Q: What does PET-OMat-S (machine-learned potential) give for Ru2RhNi (P3m1)?
A: The elastic constant C44 is 92.54 GPa, the Hill-averaged Poisson ratio is 0.297, the longitudinal sound speed in the polycrystalline material is 5.974 km/s, the vt (polycrystal) is 3.210 km/s and the Debye temperature from elastic constants is 451.1 K.

Q: What does PET-OMat-S (machine-learned potential) give for PbCdSeTe (#160)?
A: The elastic constant C44 is 15.43 GPa, the Hill-averaged Poisson ratio is 0.346, the longitudinal sound speed in the polycrystalline material is 2.980 km/s, the vt (polycrystal) is 1.446 km/s and the Debye temperature from elastic constants is 156.9 K.

Experimentally, Ag (Fm-3m) has a C44 of 46.1 GPa.
Q: What does DFT-PBEsol give for Ag?
A: The elastic constant C44 is 55.38 GPa.

Q: What does MACE-MPA-0 (machine-learned potential) give for Fe3CoPtNi (#99)?
A: The elastic constant C44 is 109.9 GPa, the Hill-averaged Poisson ratio is 0.324, the longitudinal sound speed in the polycrystalline material is 5.143 km/s, the vt (polycrystal) is 2.626 km/s and the Debye temperature from elastic constants is 377.2 K.

Task: estimate the Stillinger-Weber (force field) result for CdZn7S6Te2 (P3m1).
Answer: elastic constant C44 28.09 GPa

Q: What does MACE-MPA-0 (machine-learned potential) give for Ba2PbZrO6 (#123)?
A: The elastic constant C44 is 60.08 GPa.

Task: estimate the PET-OMat-S+D3(BJ) (machine-learned potential) result for Ti2Ni2InP (#160).
Answer: elastic constant C44 74.19 GPa

Task: estimate the PET-OMat-S (machine-learned potential) result for Li6CoBi2 (#189).
Answer: elastic constant C44 7.32 GPa, Hill-averaged Poisson ratio 0.262, longitudinal sound speed in the polycrystalline material 2.974 km/s, vt (polycrystal) 1.688 km/s and Debye temperature from elastic constants 207.5 K